Simulation summary

## In2GaN2Sb [P3m1]
SevenNet-l3i5 (machine-learned potential) results
elastic constant C11: 112.0 GPa
elastic constant C12: 58.64 GPa
elastic constant C13: 19.47 GPa
elastic constant C33: 65.37 GPa
elastic constant C44: -11.37 GPa

## Tl [P63/mmc]
PW91 results
density of states within about 0.2 eV of the Fermi level: 0.441 states/eV per atom
mean Fermi velocity: 10.72 10⁵ m/s

## KLiNb2S6 [R32]
MACE-MPA-0 (machine-learned potential) results
formation energy: -0.85 eV/atom

## ScInSe3 [I-4m2], +3% biaxial strain in the (001) plane
DFT (PBEsol) results
strain normal to the (001) plane: -1.457 %

## alpha-GeTe
DFT (PBEsol) results
lattice constant a: 4.162 Å
lattice constant c: 10.45 Å
density: 6.365 g/cm³
mean distance to the nearest neighbour: 2.837 Å
lab value: a = 4.16, c = 10.677 Å (powder XRD), density 6.14 g/cm³

## HgZn3S2Se2 [Amm2], +2% biaxial strain parallel to (010)
Stillinger-Weber (force field) results
energy relative to the unstrained cell: 6.849 meV/atom
mean in-plane stress, positive in tension: 2.361 GPa

## rock-salt ZrN [Fm-3m], +3% biaxial strain parallel to (110)
DFT (PBEsol) results
lowest optical phonon at the zone centre (negative if imaginary): 418.0 cm⁻¹

## Ni2AuIn3 [Cccm], at a pressure of 5 GPa
DFT (PBEsol) results
lattice constant a: 5.220 Å
lattice constant b: 9.315 Å
lattice constant c: 8.802 Å
density: 10.22 g/cm³
mean distance to the nearest neighbour: 2.619 Å
shortest distance from Au to its first shell of neighbours: 2.610 Å